DFT results

| compound | space group | system | lab value | theory | remark | result |
|---|---|---|---|---|---|---|
| Mo3S4Se2 | - | sheet, -0.5% biaxial strain in its plane | - | LDA | doubtful | EA 4.41 eV |
| AgO₄I | I4̄2m | - | - | PBE+D3(BJ) | doubtful | modulus of rigidity (Hill average) 8.73 GPa; Young's modulus E in the Hill approximation 24.12 GPa; c11 49.91 GPa; c12 44.61 GPa; c13 23.39 GPa; c33 37.93 GPa |
| Fe₇Co₅Ni₂ | Cmmm | - | - | PBE | - | distance from nickel to the furthest atom in its first coordination sphere 2.481 Å |
| ordered In₀.₆Al₀.₄As₀.₄Sb₀.₆ | Imm2 | applied [010]–[100] shear of +4.5% | - | PBE | - | average nearest-neighbor distance 2.686 Å; d_min(As–first shell) 2.568 Å; distance from arsenic to the furthest atom in its first coordination sphere 2.710 Å |
| zinc blende ZnSe | - | - | highest zone-centre phonon 207 cm⁻¹ (zincblende, Raman scattering) | LDA | without LO-TO splitting | highest optical phonon frequency at Γ 219 cm⁻¹ |
| ordered YSc₀.₅In₀.₅N₂ | P2/m | biaxially strained by -1% in the (010) plane | - | PBEsol | - | volume per atom 12.9 Å3/atom |
| FeCoNi₆ | P4/mmm | - | - | WC | - | average DOS within approximately ±0.2 eV of the Fermi level 1.263 states/eV per atom; spin polarization ratio near the Fermi energy -75.51 %; largest on-site spin moment 2.808 Bohr magnetons |
| Ge₅Si | Imm2 | biaxially strained by -0.5% in the (001) plane | - | PBEsol | - | unit cell dimension a 3.976 Å; length of lattice vector b 11.91 Å; unit cell dimension c 5.653 Å; density 4.855 g/cm3; average nearest-neighbor distance 2.420 Å; d_min(Ge–first shell) 2.401 Å |
| LiMgAs | P4/nmm | - | - | PET-OMat-S (machine-learned potential) | - | min. optical phonon freq. at Γ (imag. as negative) 108.1 cm⁻¹ |
| WP | P6̄m2 | - | - | PBE | - | enthalpy of formation -0.41 eV atom⁻¹ |
| LiInHf₂O₆ | R3 | under uniaxial strain of +1% in the [0001] direction | - | PBE0@PBE | - | calculated Eg^dir 6.630 eV |
| SnMgSiGeN₄ | Cm | +2% biaxial strain in (001), no Poisson relaxation | - | r²SCAN | doubtful | harmonic average of the effective mass of holes over crystal directions 0.683 m_e |
| CuSiP₂ | I4̄2d | biaxially strained by -1.2% in the (001) plane | - | PET-OMat-S (machine-learned potential) | - | volume per atom 17.9 Å3/atom |
| ordered Hf₀.₇₅Ti₀.₂₅S₂ | I4̄2m | - | - | PBEsol | - | unit cell dimension a 6.095 Å; unit cell dimension c 12.66 Å; density 5.931 g/cm3; average nearest-neighbor distance 2.424 Å; d_min(Hf–first shell) 2.488 Å; distance from hafnium to the furthest atom in its first coordination sphere 2.639 Å |
| TiNbCo4 | F-43m | - | - | MACE-MPA-0 (machine-learned potential) | without LO-TO splitting | highest optical phonon frequency at Γ 345 cm⁻¹ |
| FePtNi₂ | Pmm2 | - | - | EAM (force field) | - | volume per atom 11.4 Å3/atom |